{"formula": "orthorhombic InGaAsBi", "sg": "#25", "xc": "PBEsol", "volume [Å³/atom]": 29.8}
{"formula": "hexagonal FeSi", "sg": "#194", "case": "starting from the NiAs-type structure", "xc": "PBEsol", "volume [Å³/atom]": 11.1}
{"formula": "orthorhombic PtCu4", "sg": "#71", "case": "+0.8% biaxial strain parallel to (001)", "xc": "EAM (force field)", "remark": "doubtful: it relaxed to a cell whose proportions differ from the given one's by over 8%", "volume [Å³/atom]": 12.0}
{"formula": "Au2O3", "sg": "Fdd2", "xc": "PBE", "remark": "doubtful", "volume [Å³/atom]": 13.9, "experiment": "volume 12.95 Å³/atom (diffraction)"}
{"formula": "h-WO3", "sg": "#191", "case": "+1% [11-20] uniaxial strain", "xc": "MACE-MPA-0 (machine-learned potential)", "volume [Å³/atom]": 15.8, "experiment": "unstrained WO3 (P6/mmm): volume 14.99 Å³/atom (diffraction)"}
{"formula": "palmierite-type Ba3Nb2O8", "sg": "R-3m", "xc": "SevenNet-l3i5 (machine-learned potential)", "volume [Å³/atom]": 18.2, "experiment": "volume 17.29 Å³/atom (diffraction)"}
{"formula": "rhombohedral WSTe", "sg": "#160", "xc": "PET-MAD-S 1.6+D3(BJ) (machine-learned potential)", "volume [Å³/atom]": 21.3}
{"formula": "In2Ga2SSe3", "sg": "P3m1", "case": "+3% biaxial strain in the (0001) plane", "xc": "PBE+D3(BJ)", "volume [Å³/atom]": 27.2}